crystal, symmetry, system, theory, result, experimental value
δ-HfN, -, -, PBE, density of states within about 0.4 eV of the Fermi level 0.307 states/eV per atom; shear modulus (Hill average) 154.8 GPa; Young's modulus (Hill average) 388.6 GPa; elastic constant C11 576.4 GPa; elastic constant C12 108.9 GPa; elastic constant C44 116.7 GPa, "shear modulus = 141 GPa (isotropic average), Young's modulus = 464 GPa (NaCl type), C11 = 679 GPa (295 K, neutron scattering), C12 = 119 GPa (295 K, neutron scattering), C44 = 150 GPa (295 K, neutron scattering)"
In2GaAlAs2P2, Pmm2, 3 + 3 superlattice, GLLB-SC, hole mass (harmonic mean over directions) 0.209 m_e, -
tungsten selenide WSe2, -, "two-dimensional (2D) nanosheet, two layers, turned 180°, Se over a hollow", HSE06@PBE, calculated band gap 1.85 eV, -
Mg2Cu4SnSi, P-6m2, 1 + 1 superlattice, MACE-MPA-0 (machine-learned potential), highest zone-centre vibration of the computed cell 294.2 cm⁻¹, -